Formula, Symmetry, Case, Theory, Volume [Å³/atom], lab value
LuMg3, C2/m, no spin, r²SCAN, 24.2, -
rhombohedral SrTiO3 (strontium titanate), "R-3, No. 148", -, r²SCANh, 13.1, SrTiO3 (Pm-3m): volume 11.91 Å³/atom (diffraction)
monoclinic KSmPdO3, "C2/m, No. 12", -, GGA-PBE, 15.8, "volume 15.23 Å³/atom (294 K, diffraction)"
tetragonal Ta3Co, "I-42m, No. 121", -, GGA-PBE, 16.4, -